Calculated properties

Formula, Symmetry, Case, Method, Remark, Result, experiment
rhombohedral Ta₂Nb₂C₃Si, "R3m, No. 160", -1.5% axial strain in the [0001] direction, LDA, -, average volume per atom 12.2 Å^3/atom, -
monoclinic Ta₃NbC₂, "Pm, No. 6", -, GGA-PBEsol, -, average volume per atom 13.7 Å^3/atom, -
Ni7Si4, P-6m2, +1% biaxial strain in the (0001) plane, GGA-PBEsol, -, calculated VBM–CBM gap 0.00 eV, -
L10 iron palladium, -, at 7.5 gigapascals, GGA-PBEsol, -, calculated VBM–CBM gap 0.00 eV, -
tetragonal ScInAl₂N₄, "I4̄, No. 82", +2.4% axial strain in the [001] direction, PET-OMAD-S (machine-learned potential), -, E_strained − E_unstrained 2.352 meV atom⁻¹; uniaxial stress (tension positive) 2.579 GPa, -
orthorhombic MnCoFe₆, "Pmm2, No. 25", -, GGA-PBEsol, -, maximum first-shell bond length around manganese 2.452 Å, -
Zr4Co4Sb3As, P-43m, -, RPBE, without LO-TO splitting, highest optical phonon frequency at Γ 255 cm⁻¹, -
cubic CdO (cadmium(II) oxide), "F4̄3m, No. 216", "(001) biaxial strain, ε = +1.5%", PET-OMat-S (machine-learned potential), -, E_strained − E_unstrained 1.286 meV atom⁻¹; average in-plane stress (σ_xx + σ_yy)/2 (tensile > 0) 0.799 GPa, -
orthorhombic GeSnO₄, "Cmmm, No. 65", -, mBJ, -, calculated VBM–CBM gap 2.32 eV, -
sinoite (disilicon dinitride oxide), -, -, GGA-PBEsol, -, effective mass of electrons 0.45 m₀, -
tetragonal barium titanium oxide, "P4mm, No. 99", +2% axial strain in the [100] direction, GW (G₀W₀@PBE), -, calculated VBM–CBM gap 3.31 eV, "unstrained BaTiO3 (tetragonal, P4mm): band gap = 3.2 eV"
Co10Pd5Ni, Pm, -1% uniaxial strain along [001], GGA-PBEsol, -, average volume per atom 11.8 Å^3/atom, -
hexagonal TiMoS₄, "P6̄m2, No. 187", shear strain of +1.5% between the [112̄0] and [11̄00] directions, LDA, doubtful, electronic DOS in a window of about ±0.2 eV centered on the Fermi energy 0.201 states/eV per atom, -
Zn2SeTe, Pmn21, -, PBEsol+D3, -, effective mass of electrons 0.09 m₀, -
monoclinic CuInCl₄, "P2/m, No. 10", at 8 gigapascals, GW (G₀W₀@PBE), -, calculated E_g (direct) 1.869 eV, -
zinc-blende InSb, F-43m, -, GGA-PBEsol, -, shear modulus (VRH average) 20.06 GPa; aggregate Young's modulus Y (VRH) 52.12 GPa; C11 61.08 GPa; C12 34.41 GPa; C44 26.37 GPa; ν_H 0.299, "shear modulus = 23 GPa (isotropic average), Young's modulus = 61.9 GPa (zincblende, isotropic polycrystal average), C11 = 66.7 GPa (cubic, single crystal), C12 = 36.5 GPa (300 K), C44 = 30.71 GPa (single crystal, 300 K), Poisson's ratio = 0.298 (isotropic average of measured elastic constants)"